Formula; Space group; Method; Result; measured
PbO; Pnma; G0W0@r²SCAN (with r²SCAN's spin-orbit coupling added); "smallest direct bandgap in single-shot GW (G₀W₀) with spin–orbit effects 2.84 eV; calculated energy difference between the lowest direct and fundamental quasiparticle gaps (G₀W₀ including spin–orbit coupling) 0.22 eV"; -
In2Au; Fm-3m; r2SCAN; E_form -0.3 eV atom⁻¹; formation enthalpy -18 kcal/mol (298.15 K)
Al3MoZr2; Cmcm; r2SCAN; average energy of a set of vacancies 2.47 eV; -
Re2W3C4; P63/mmc; r2SCAN; total magnetic moment per atom 0.0 Bohr magnetons per atom; -
SnNiF8; P-1; HSE06; calculated band gap 2.8 eV; -
TaSbO4; P-1; r2SCAN; atomic volume 14 Å3/atom; TaSbO4 (Pnna): volume 13.37 Å³/atom (diffraction)
B4As3P; Pmc21; HSE06; "calculated smallest direct band-gap energy Eg,dir 1.94 eV; calculated band gap including spin-orbit coupling 1.80 eV"; -
W3Ba4O12; R-3m; r2SCAN; "crystal density 8.08 g/cm^3; decomposition energy (negative if stable) 39 meV/atom; E_coh 6.31 eV atom⁻¹; density of states at the Fermi energy 0.25 per eV per atom"; -